Simulation summary

RPA@r2SCAN gives orthorhombic MgCdAgCu (F222) (remark: doubtful: the cell and its end members may not have kept one structure) an E_mix (ref. MgAg2Cu and MgCd2Cu, both I4/mmm) of -23.13 meV atom⁻¹.
HISS predicts that cubic K2Pt (Fm-3m) has a theoretical minimum direct band gap of 2.382 eV.
DFT (PBEsol) gives the (10-11) surface of SrMg2H6 (P-31m) (10.0 Å film) a surface energy per unit area of 0.47 J/m².
r2SCAN+rVV10 predicts that Cr substituting for P in CuPN2 (I-42d) (1 in 8) has a substitution energy of 0.03 eV.
DFT (r2SCAN) gives a neutral O vacancy defect (v_O) (site 5 of 5) in gamma-PbGe4O9 (supercell size: 28 atoms) a mean outward displacement of first-shell atoms from the defect site of -0.063 angstrom and a largest displacement of a host atom of 0.327 angstrom.
MACE-MPA-0 (machine-learned potential) predicts that the monoclinic Ti4MoBi (010) surface (C2/m) (film 6.8 angstroms in thickness) has a surface energy per unit area of 1.63 J/m².
DFT (r2SCAN) predicts that monoclinic Cs3RbAg2Bi2 (Pm) has a lattice constant a of 6.994 angstrom, a lattice parameter b of 6.919 angstrom and a lattice parameter c of 7.512 angstrom.
SevenNet-0+D3(BJ) (machine-learned potential) predicts that monoclinic Ba4ZnCd3O4S4 (Cm) has a volume of 23.5 Å³/atom.
hybrid DFT (HSE06) predicts that substitutional Cr on the Mo site (Cr_Mo) in wolframite-type MgMoO4 (site fraction 1/4) (remark: doubtful) has a substitution energy of 3.51 eV.
HSE06+D3(BJ) predicts that a nanosheet of hexagonal TiTe2 (P63mc) (N = 2 layers) has a theoretical band gap of 0.00 eV. When bulk TiTe2 (P-3m1) is measured, the band gap is 0 eV (metallic, no gap).
PET-OMAD-S (machine-learned potential) predicts that the orthorhombic Au4Si (001) surface (C2221) (film 11.7 angstroms in thickness) has a surface energy per unit area of 0.82 J/m².
DFT (PBEsol) gives hexagonal NaBa3N (P63/mmc) a formation enthalpy of -0.38 eV/atom.
DFT (PBEsol) gives tetragonal WCrB2 (I41md) a N(E) within ~0.4 eV of EF of 0.531 states/eV per atom.
SG4 gives AuGa5Te8 (P-42m) a formation enthalpy of -0.22 eV/atom.
hybrid DFT (HSE06) gives a neutral Sn vacancy defect (v_Sn) in tetragonal Mn2AgSnSe4 (I-42m) (supercell size: 32 atoms) a net spin magnetization integrated over the cell of 0.000 Bohr magnetons and a largest local spin magnetic moment μ_spin of 4.363 Bohr magnetons.
hybrid DFT (HSE06) gives MgAl2SnAs4 (I-42m) a bulk modulus of 65 GPa.
PBEsol+DMFT predicts that a neutral native Co interstitial (Co_i) in tetragonal CoAl5 (I4/mcm) (supercell size: 24 atoms) has a max. long-lived d moment (PM state) of 0.083 Bohr magnetons and a max. d-shell μ_inst of 1.311 Bohr magnetons.
HSEsol+SOC predicts that the hexagonal Sr2Cu3Al6 (10-10) surface (P-62m) (film 20.1 angstroms in thickness) has a theoretical band gap of 0.00 eV.
HISS gives L12 AuCu3 a N(E) within ~0.4 eV of EF of 0.214 states/eV per atom.
DFT (r2SCAN) gives a neutral Sc-on-La antisite defect (Sc_La) in monoclinic LaScAl4 (C2/m) (supercell size: 36 atoms) a N(E) within ~0.4 eV of EF of 0.542 states/eV per atom.
DFT (r2SCAN) predicts that the tetragonal HfCo2Ga5 (100) surface (I4/mmm) (film 5.9 angstroms in thickness) has an average nearest-neighbor distance of 2.483 angstrom, a slab thickness between the outermost nuclei of 4.315 angstrom and a minimum distance between any two atoms of 2.346 angstrom.
OFR2 gives a nanosheet of monoclinic ordered In0.5Al0.5Cl3 (C2) (N = 3 layers) an ionization energy of 7.86 eV.
DFT (LDA) gives substitutional P on the Se site (P_Se) (site 2 of 4) in rhombohedral Zn7S3Se4 (R3m) (site fraction 1/12) (remark: doubtful: the moment doesn't fit the electron count, so bands are partly filled on this k-mesh) a net spin magnetization integrated over the cell of 0.546 Bohr magnetons and a largest local spin magnetic moment μ_spin of 0.063 Bohr magnetons.
PBEsol+D3(BJ) gives a neutral Li interstitial in BSeS (P-1) (36-atom cell) a net spin magnetization integrated over the cell of 1 Bohr magnetons and a largest local spin magnetic moment μ_spin of 0.226 Bohr magnetons.
MACE-MPA-0 (machine-learned potential) gives tetragonal TiNbCo4Al2 (P4/mmm) a volume of 12.7 Å³/atom.
hybrid DFT (HSE06) predicts that the (110) surface of Fe7Ga3 (C2/m) (10.5 Å film) (remark: doubtful: it includes the strain energy of another functional's geometry) has a surface energy per unit area of 1.83 J/m².
hybrid DFT (HSE06) predicts that the (010) surface of SrVO3 (P21/m) (4.0 Å film) has a surface energy per unit area of 0.58 J/m².
PBEsol+DMFT gives the cubic Co8N (111) surface (Fm-3m) (film 16.4 angstroms in thickness) a max. long-lived d moment (PM state) of 1.545 Bohr magnetons, a max. d-shell μ_inst of 1.865 Bohr magnetons and a quasiparticle mass enhancement 1/Z of 2.600.
DFT (PBEsol) predicts that a neutral Co vacancy defect (v_Co) (next to 12 Co) in tetragonal Co3Zn (P4/mmm) (supercell size: 32 atoms) has a N(E) within ~0.4 eV of EF of 1.072 states/eV per atom, a spin polarization near the Fermi level of -59.64 %, a net spin magnetization integrated over the cell of 34.25 Bohr magnetons and a largest local spin magnetic moment μ_spin of 1.716 Bohr magnetons.
BLYP predicts that a neutral Zn vacancy defect (v_Zn) in rhombohedral Zn2CrAl3O8 (R-3m) (supercell size: 28 atoms) has a net spin magnetization integrated over the cell of 4 Bohr magnetons and a largest local spin magnetic moment μ_spin of 2.227 Bohr magnetons.
AM05 gives a neutral Au-on-Ni antisite (site 2 of 3) in Ni3Au3InSn5 (P3m1) (36-atom cell) a N(E) within ~0.4 eV of EF of 0.438 states/eV per atom.
DFT (r2SCAN) predicts that monoclinic Y4NiPd3Si2 (Cm) has a formation enthalpy of -0.86 eV/atom.